Simulation summary

r2SCAN meta-GGA gives HgCdSTe (R3m, rhombohedral) (at 2 GPa) (remark: doubtful) a calculated band-gap energy of 0.00 eV.

DFT (PBE) predicts that NbRh2 intermetallic (P6_422, hexagonal) (at 4.5 GPa) has a V/N of 15.2 Å3/atom.

DFT (PBEsol) gives ErNbMo4 (F-43m) an E_f of 0.19 eV/atom.

SevenNet-0 (machine-learned potential) predicts that tungsten molybdenum nitride (WMo3N4) (P-6m2, hexagonal) has an E_f of -0.39 eV/atom.

r2SCAN+D3(BJ) gives Hf3S2Se3Te (P3m1, trigonal) (biaxially strained by +2.4% in the (0001) plane) a strain-induced change in total energy of 12.07 meV/atom and an average in-plane stress (σxx + σyy)/2 (tensile > 0) of 3.161 GPa.

DFT (PBEsol) gives barium zirconium hafnium oxide (Ba3ZrHf2O9) (P-3m1, trigonal) a theoretical density of 7.684 g/cm^3, a mean nearest-neighbour (NN) spacing of 2.252 Å, an a-axis lattice constant of 5.892 Å, a length of lattice vector c of 7.217 Å and an average of the 6 shortest interatomic distances from the Hf site of 2.077 Å.

PBE+D3(BJ) predicts that In3GaSe3S (P3m1) has an E_f of -0.51 eV/atom.

PET-MAD-S 1.6 (machine-learned potential) predicts that strontium aluminum tantalate (Sr2AlTaO6) (P4/mmm, tetragonal) (biaxially strained by +2% in the (001) plane) has a V/N of 12.3 Å3/atom.

DFT (PBE) gives hafnium zirconium titanium oxide (HfZrTi2O8) (P-4m2, tetragonal) an E_f of -3.15 eV/atom.

MACE-MPA-0 (machine-learned potential) gives InGa2Al3N6 (Cm) (+3% uniaxial strain along [100]) a strain-induced change in total energy of 8.948 meV/atom and a uniaxial stress (+ tensile, − compressive) of 8.118 GPa.

DFT (PBE) predicts that a two-dimensional structure of titanium ditelluride (TiTe2) has a work function Φ of 4.86 eV.

PET-OMat-S (machine-learned potential) gives gallium aluminum phosphide (GaAlP2) (P3m1, trigonal) (P3m1 site ordering, fraction of unlike pairs = 12%) an E_f of -0.52 eV/atom.

DFT (PBEsol) predicts that HfZrGe2O8 (I-4m2, tetragonal) (biaxially strained by -3% in the (001) plane) has a low-frequency dielectric constant of 14.7.

WC predicts that CdSiN2 (P3m1, trigonal) (at 3 GPa) has a V/N of 11.8 Å3/atom.

PBE+D3(BJ) predicts that ScVAs2I2 (Cm, monoclinic) has an E_f of -0.65 eV/atom.

SCAN predicts that W3GeSi5 (Fmm2, orthorhombic) (at 8 GPa) (remark: doubtful: the average over energy may be far from the value at the Fermi level itself, and can even change the other way) has a near-Fermi-level density of states (DOS, window half-width ≈ 0.2 eV) of 0.065 states/eV per atom.

TPSS gives Mo6Cr7 (R-3m) (remark: doubtful: it includes the strain energy of another functional's geometry) an E_f of 0.12 eV/atom.

AM05 gives rock-salt yttrium arsenide a bulk modulus B of 84 GPa.

DFT-LDA predicts that a sheet of GeSSe (-3% biaxial strain in its plane) (remark: doubtful) has a strain-induced change in total energy of 16.43 meV/atom.

DFT (PBE) gives In3PAs2 (I-4m2, tetragonal) a V/N of 28.5 Å3/atom.

MACE-MPA-0 (machine-learned potential) predicts that scandium aluminate (ScAlO3) (R3c, rhombohedral) has a C44 of 101.5 GPa.

r2SCAN+rVV10 predicts that Sn3GeSe4 (Pm, monoclinic) (biaxially strained by +0.5% in the (001) plane) has a maximum distance from Sn to its first-shell neighbors of 2.797 Å and a strain perpendicular to the (001) plane of -0.302 %.

PBE+D3 gives PbGeF8 (C2/m, monoclinic) a V/N of 13.8 Å3/atom.

PET-OMat-S (machine-learned potential) predicts that titanium molybdenum nitride (TiMoN2) (P-6m2, hexagonal) (uniaxially strained by -1.2% along [1-100]) has a strain-induced change in total energy of 1.925 meV/atom and a uniaxial stress (+ tensile, − compressive) of -5.243 GPa.

DFT (PBE) predicts that Cs3Cl2Br (P-3m1, trigonal) has a lowest zone-center optical phonon frequency (negative if imaginary) of 47.23 cm⁻¹, a one-third of the trace of the high-frequency dielectric tensor of 2.797, an orientationally averaged refractive index in the long-wavelength limit of 1.673 and an optical birefringence (extraordinary minus ordinary) of 0.000.

PET-OMat-S (machine-learned potential) gives a two-dimensional structure of tin monosulfide (SnS) a lowest zone-center optical phonon frequency (negative if imaginary) of 53.46 cm⁻¹.

Experimentally, unstrained MnBi2Te4 (R-3m) has an ordered moment of 4.04 μB (for Mn, 10 K, neutron powder diffraction). PBE+D3(BJ) gives manganese bismuth telluride (MnBi2Te4) (R-3m, rhombohedral) (under uniaxial strain of -4.5% in the [11-20] direction, other dimensions fixed) a largest single-site spin moment (m_max) of 4.116 μB, a strain-induced change in total energy of 16.17 meV/atom and a uniaxial stress (+ tensile, − compressive) of -3.892 GPa.

PET-OMAD-S (machine-learned potential) gives CuPt-ordered Ga2PAs (R3m, rhombohedral) an energy difference ΔE with respect to the P-4m2 ordered configuration of 1.595 meV/atom.

In the lab, BaTiO3 (R3m) shows a volume of 12.84 Å³/atom (diffraction). WC predicts that rhombohedral BaTiO3 (R3m) has a V/N of 12.8 Å3/atom.

DFT (PBEsol) gives Ba4Bi2PN (Amm2) an E_f of -0.81 eV/atom.

DFT (PBE) predicts that In2Ga2Sb3P (R3m) (-1% biaxial strain in the (0001) plane) has a calculated band-gap energy of 0.00 eV.

SevenNet-0 (machine-learned potential) predicts that GeSiO4 (P321, trigonal) has a V/N of 17.2 Å3/atom.